Formula	Space group	Case	Method	Remark	V/N [Å³ per atom]	lab value
IrPt	R-3m	-	SevenNet-l3i5 (machine-learned potential)	-	15	-
MgNa2SnTe4	I-4	-	HISS+SOC	doubtful: it relaxed to a cell whose proportions differ from the given one's by over 8%	38	-
hexagonal La2O3	P-3m1	+2% uniaxial strain along [1-100]	PBEsol	-	16	unstrained La2O3 (Ia-3): volume = 18.62 Å³/atom (diffraction)
As2Ga3Sb	I-4m2	-	r2SCAN	-	25	-
Bi2ZrO5	Cmc21	-	PBEsol	-	16	-
chalcostibite copper antimony disulphide	Pnma	-	MACE-MPA-0 (machine-learned potential)	-	21	volume = 20.70 Å³/atom (diffraction)
Zn2SiO4	I-42d	-	SevenNet-0 (machine-learned potential)	-	12	Zn2SiO4 (R-3): volume = 12.46 Å³/atom (diffraction)
AlGaNiZn	F-43m	-	SevenNet-l3i5 (machine-learned potential)	-	14	-
BaCaSi	Pnma	-	LDA	-	31	-
C2NaS2	C2/m	-	r2SCAN	-	20	-
Zr5Mo	C2/m	-	HISS	-	22	-
Al3Ga2Zr	P-4m2	-	HISS	-	18	-
LaRhGe3	Fmm2	-	MACE-MPA-0 (machine-learned potential)	-	20	-
Hf5W	P4/mmm	-	optB86b-vdW	-	21	-
ZrTiZn4	F-43m	-	BEEF-vdW	-	16	-
BeZn3Se2Te2	Pmm2	-	r2SCAN-L	-	24	-
Zn2SeTe	R3m	-	Stillinger-Weber (force field)	-	26	-
Mo5Nb2W	I4/mmm	-	PBEsol	-	16	-
monoclinic Ba2BiO6Sb	-	+2% uniaxial strain parallel to [100]	PBEsol	-	16	unstrained Ba2BiO6Sb (C2/m): volume = 15.54 Å³/atom (diffraction)
HfSbTi2	P4/mmm	-	optB88-vdW	-	19	-
YZrBi	I4/mmm	-	TM	-	26	-
Ni3Pd3In2Sn4	Imm2	-	HISS	-	18	-
HgMg3Mn2S6	P3m1	-	PBEsol	not the ground state	23	-
SnGe	P-3m1	-0.8% biaxial strain in the (0001) plane	BEEF-vdW	-	31	-
Ga2In2N5Y	Imm2	-	r2SCAN	-	14	-
Rb2TlInO4	P2/m	-2% biaxial strain in the (010) plane	PBEsol	-	16	-
In7NAs6	R3	-	PET-OMat-S (machine-learned potential)	-	27	-
AlN3Sc2	P-3m1	-	HSEsol	-	10	-
aluminium thiophosphate	P222	-	rev-vdW-DF2	-	25	volume = 23.99 Å³/atom (diffraction)
hcp strontium	-	-	BLYP	doubtful: the pseudopotential, basis or grid may have caused an error	51	Sr (Fm-3m): volume = 56.32 Å³/atom (diffraction)
F4PbSr	R-3m	-	r2SCAN	-	17	-
CdFHO	Pnma	-	AM05	-	12	-